Computed values

r2SCAN gives rubidium pertechnetate in #88 (external pressure of 3 GPa) an a-axis length of 5.668 angstrom, a c of 12.63 angstrom, a D_calc of 4.048 g/cm^3, an average distance from each atom to its closest neighbor of 1.893 angstrom and an average Rb-site bond length (8 nearest neighbors) of 2.826 angstrom. In the lab, RbTcO4 (I41/a) at ambient pressure shows a = 5.762, c = 13.543 Å.
PBE predicts that Hf2N2S in #194 has an a-axis length of 3.604 angstrom, a c of 12.82 angstrom, a D_calc of 9.602 g/cm^3 and an average distance from each atom to its closest neighbor of 2.264 angstrom.
PBE gives Al2Sc2InYN6 in #5 (uniaxial strain ∥ [010]: +1.6%) an a-axis length of 5.510 angstrom, a b lattice parameter of 9.677 angstrom, a c of 5.506 angstrom, a D_calc of 5.213 g/cm^3, an average distance from each atom to its closest neighbor of 2.148 angstrom and a minimum first-shell distance around In of 2.237 angstrom.
r2SCAN predicts that Ti2NbGe6 in C222 (-2% biaxial strain in the (010) plane) has an a-axis length of 4.844 angstrom, a b lattice parameter of 8.625 angstrom, a c of 6.635 angstrom, a D_calc of 7.481 g/cm^3, an average distance from each atom to its closest neighbor of 2.621 angstrom and a minimum first-shell distance around Ge of 2.613 angstrom.
PBE predicts that Hf2Ti3N5 in I4/mmm (+2.4% uniaxial strain along [001]) has an a-axis length of 3.095 angstrom, a c of 22.40 angstrom, a D_calc of 8.833 g/cm^3, an average distance from each atom to its closest neighbor of 2.144 angstrom, a minimum first-shell distance around N of 2.078 angstrom and a maximum first-shell N–neighbour separation r_max of 2.415 angstrom.
PBEsol predicts that PbSi2C3 in #156 has an a-axis length of 3.284 angstrom, a c of 8.167 angstrom, a D_calc of 6.516 g/cm^3, an average distance from each atom to its closest neighbor of 1.928 angstrom, a minimum first-shell distance around C of 1.834 angstrom and a maximum first-shell C–neighbour separation r_max of 1.989 angstrom.
PBE gives ZnCdO2 in #160 (uniaxial strain ∥ [0001]: +3%) an a-axis length of 3.391 angstrom, a c of 17.74 angstrom, a D_calc of 5.913 g/cm^3, an average distance from each atom to its closest neighbor of 2.060 angstrom, a minimum first-shell distance around Zn of 1.982 angstrom and a maximum first-shell Zn–neighbour separation r_max of 2.069 angstrom.
PBE gives Co3Rh3WTi in #115 an a-axis length of 3.711 angstrom, a c of 7.535 angstrom, a D_calc of 11.47 g/cm^3 and an average distance from each atom to its closest neighbor of 2.592 angstrom.
PBEsol gives Tl2Ge2Cl3Br3 in #115 (external pressure of 0.5 GPa) an a-axis length of 5.230 angstrom, a c of 10.47 angstrom, a D_calc of 5.220 g/cm^3, an average distance from each atom to its closest neighbor of 2.806 angstrom, a minimum first-shell distance around Cl of 2.524 angstrom and a maximum first-shell Cl–neighbour separation r_max of 2.615 angstrom.
PBE+D3(BJ) predicts that AlB2N2P in #8 (uniaxial strain ∥ [001]: -1%) has an a-axis length of 10.83 angstrom, a b lattice parameter of 2.904 angstrom, a c of 4.799 angstrom, a D_calc of 2.392 g/cm^3, an average distance from each atom to its closest neighbor of 1.591 angstrom and a minimum first-shell distance around Al of 1.791 angstrom.
PBE gives Al10MoW in #149 an a-axis length of 4.916 angstrom, a c of 8.886 angstrom, a D_calc of 4.908 g/cm^3, an average distance from each atom to its closest neighbor of 2.755 angstrom, a minimum first-shell distance around Mo of 2.751 angstrom and a maximum first-shell Mo–neighbour separation r_max of 2.838 angstrom.
PBE gives Co9VNb2 in #186 an a-axis length of 4.681 angstrom and a c of 15.29 angstrom.